DFT results

[DFT (r2SCAN)] rhombohedral La2NiMnO6: largest atomic moment = 2.63 μB, magnetisation = 0.50 T, lead of parallel spins over the best other order = 28 meV per magnetic atom; vs experiment: La2NiMnO6 (P21/c): saturation moment per atom 0.424 μB (polycrystal, magnetisation at 5 K and 5 T); La2NiMnO6 (double perovskite): ordered moment 3 μB (ceramic, for Mn, neutron diffraction)
[an estimate of the branch point] cubic AlN in F-43m, cubic: height of the branch point above the valence-band top = 2.80 eV
[DFT (r2SCAN)] KMoO3 in Pm-3m: energy of formation = -2.23 eV/atom
[DFT (r2SCAN)] Zn3BeTe4 in P-43m, cubic: net moment = 0.00 μB/atom
[DFT (r2SCAN)] In3GaP4 in P-43m, cubic: net moment = 0.00 μB/atom
[Exact exchange alone, on PBE+U's orbitals] KPdF3 in R-3c, rhombohedral: coupling between nearest neighbours by exact exchange alone (positive if antiferromagnetic) = -28.55 meV
[DFT (r2SCAN)] MgZn2O3 in R3m, rhombohedral, gap: 3.96, wavelength: 222: absorption coefficient at 222 nm = 15.61 per μm, calculated Kane energy of the transition across the least direct gap = 3.09 eV
[DFT (r2SCAN)] BeTe in F-43m: hole mass in the heaviest direction = 0.41 mₑ, density-of-states mass of the holes = 1.39 mₑ, holes' distance to the next band at their edge = 0.00 eV, holes' least distance to the next band, among the states near their edge = 0.00 eV
[DFT (r2SCAN)] In2GaP3 in Imm2, orthorhombic: energy of formation = -0.41 eV/atom
[DFT (r2SCAN)] CaLaNiFeO6 in Pc, monoclinic: lead of parallel spins over the best other order = 13 meV per magnetic atom
[r2SCAN+U] EuO in Fm-3m, cubic, U: 6.5: volume in r2SCAN+U = 17.04 Å³ per atom, coupling of the nearest spins in r2SCAN+U (positive if ferromagnetic) = 2.4 meV, sum of one spin's couplings in r2SCAN+U = 30.5 meV, Curie-Weiss temperature in r2SCAN+U = 152 K; vs experiment: volume 17.01 Å³/atom (diffraction), Curie-Weiss temperature 76 K
[dynamics in feram] rhombohedral CsGeBr3, kelvin: 350: Curie temperature in feram = 475 K, polarisation at 350 K in feram = 26.8 μC/cm²